Calculated properties

Formula, Symmetry, System, Theory, Remark, Result, measured
C49 zirconium disilicide, -, -, LAK, -, formation energy -0.55 eV per atom, "formation enthalpy -151 kJ/mol, or -0.522 eV/atom (C49, 298 K)"
Ba₂V₂Te₂O₁₁, No. 11, on the r2SCAN structure, B3LYP, -, computed band gap 4.93 eV, -
delafossite copper(I) ferrite, -, -, PBE+D3, in its own antiferromagnetic order, magnetic moment 0.00 μB per atom, "saturation moment per atom 1.25 μB (delafossite, rhombohedral, powder, in a saturating field, 8 K, pulsed-field magnetization)"
OsSe2, Pa-3, -, PBEsol, -, lattice constant a 5.936 Å, a = 5.945 Å (pyrite type)